formula	space group	system	method	remark	computed Eg [eV]	expt.
Nb2IrPtSi2	P21/c, #14	m/n superlattice, m = 2, n = 2	TM	-	0.00	-
PdAu	R-3m	4 + 4 superlattice	HSE06	-	0.00	-
YPt2B2C	I4/mmm	-	MN12-L	-	0.00	band gap 0 eV (LuNi2B2C type, a metal, no gap)
RuPS	P21/c, #14	-	HSEsol	-	1.31	-
CoAgPtNiAl4	Pmmm, #47	m/n superlattice, m = 1, n = 1	HSE06	-	0.00	-
MgCdGe2P4	R3m, #160	m/n superlattice, m = 2, n = 2	HSE06	-	0.00	-
Nb4Ru2Co3Pt3	R-3m, #166	m/n superlattice, m = 2, n = 2	PBEsol	-	0.00	-
HfPdSi	Pnma, #62	-	HISS	-	0.00	-
Ta3Nb3Te2	R32, #155	m/n superlattice, m = 1, n = 1	HSEsol	-	0.00	-
KNaCd2Bi2	P-3m1, #164	-	WC	-	0.00	-
HfVNi2Ge2	Pmm2, #25	m/n superlattice, m = 2, n = 2	r2SCAN	-	0.00	-
Hf2Zn	I4/mmm	-	HSE06	-	0.00	-
MnNiSeS	Pmm2	1 + 1 superlattice	HSE06	-	0.00	-
Sr3Ca3SeTeS4	C2, #5	m/n superlattice, m = 2, n = 2	HSE06	-	2.91	-
TaTeS3	Ama2, #40	-	HSE06	-	0.00	-
TiSnO4	P2/c, #13	m/n superlattice, m = 1, n = 1	r²SCANh	-	4.09	-
HfTiS4	P-3m1, #164	m/n superlattice, m = 2, n = 2	TM	-	0.38	-
NaAgCdSe2	P3m1	-	CAM-B3LYP	-	3.32	-
Mo2SiP	P21/c, #14	m/n superlattice, m = 2, n = 2	PBEsol	-	0.00	-
Ca6SiGeO2	P4/mmm, #123	m/n superlattice, m = 1, n = 1	HSE06	-	0.48	Ca6SiGeO2 (alloy, Pnma): band gap 0.84 eV (diffuse reflectance)
Mg4Ag6InHg	P2/m	1 + 1 superlattice	r2SCAN	-	0.00	-
Sc2VPO8	P2/c, #13	m/n superlattice, m = 2, n = 2	r2SCAN	-	3.31	ScV0.5P0.5O4 (alloy, I41/amd): band gap 3.46 eV (295 K, diffuse reflectance)
ZrSnGe2O8	Cmmm, #65	m/n superlattice, m = 2, n = 2	mBJ	-	3.46	-
BiSbNb2O8	Cm, #8	m/n superlattice, m = 2, n = 2	HSE06	-	3.19	-
Hf2ZrTiN2	P2/m, #10	m/n superlattice, m = 2, n = 2	SG4	-	0.00	-
ZrSe2	R3m	-	GFN1-xTB (tight binding)	doubtful: it relaxed to a cell whose proportions differ from the given one's by over 8%	0.00	ZrSe2 (1T, P-3m1): band gap 1.2 eV
Hf4InGa	C2/m	-	PBEsol	-	0.00	-
HfS2	P63/mmc, #194	-	v2-sregTM	-	0.19	HfS2 (P-3m1): band gap 1.96 eV
Al2SbAs	Cmmm, #65	m/n superlattice, m = 1, n = 1	HSE06	-	1.58	-
Nb2Ir2SiGe	P-6m2	-	N12-SX	-	0.00	-
In8BiSb	P-3m1, #164	m/n superlattice, m = 1, n = 1	r2SCAN	-	0.00	-
TaCoMo	P-4m2, #115	m/n superlattice, m = 2, n = 2	HSE06	-	0.00	-